First-principles data

NiPtBr₆ [R-3] | PBEsol (remark: not the ground state) | net spin moment 0.25 μ_B/atom
Al₃B₂P₅ [Imm2] | AFQMC | E_coh 4.500 eV per atom
Ga₅Al₃N₇Sb [P3m1] | MACE-MPA-0 (machine-learned potential) (remark: without LO-TO splitting) | ω_max(Γ) 752 cm^-1
TiZrSnS₂Se₄ [Cm] | r2SCAN+D3(BJ) (remark: doubtful: the cell and its end members may not have kept one structure) | mixing enthalpy with respect to C2/m TiSn₂S₂Se₄ and C2/m TiZr₂S₂Se₄ 11.38 meV atom⁻¹
Ca₂Cu₂Sn [Cmmm] | PET-OMat-S (machine-learned potential) (remark: doubtful: it relaxed to a cell whose proportions differ from the given one's by over 8%; without LO-TO splitting) | ω_max(Γ) 193 cm^-1
ZnGa₂S₄ [P-42m] | AM05 | volume per atom 20.5 A^3/atom
PbB₂HfO₆ [R-3] | MACE-MPA-0 (machine-learned potential) | single-crystal elastic constant C44 34.56 GPa | νH 0.308 | longitudinal sound velocity vl (polycrystalline) 5.011 km/s | shear sound speed (polycrystalline) 2.642 km/s | Debye temperature from elastic wave velocities 377.6 K
AsSe₄SF [P1] | r2SCAN+D3(BJ) (remark: doubtful) | mean electronic dielectric constant ε∞ 6.666 | orientationally averaged refractive index in the long-wavelength limit 2.582
SnSb₂Te₄ [R-3m], +1.2% equibiaxial strain in (0001) | r2SCAN+rVV10 (remark: without LO-TO splitting) | ω_max(Γ) 164 cm^-1 [expt.: unstrained SnSb2Te4 (R-3m): highest zone-centre phonon 160.9 cm⁻¹ (Raman scattering)]
half-Heusler ZrPdGe [F-43m] | PBEsol (remark: without LO-TO splitting) | ω_max(Γ) 219 cm^-1
Sc2InAlC [P4/mmm] | PBEsol | calculated energy band gap 0.00 eV
NaLi₂VS₂Se₂ [Cmm2] | r2SCAN | largest normal-mode wavenumber at the simulation cell's Brillouin-zone center 512.9 cm^-1 | mixing enthalpy with respect to Cmm2 Li₃VS₂Se₂ and Cmm2 Na₃VS₂Se₂ -3.467 meV atom⁻¹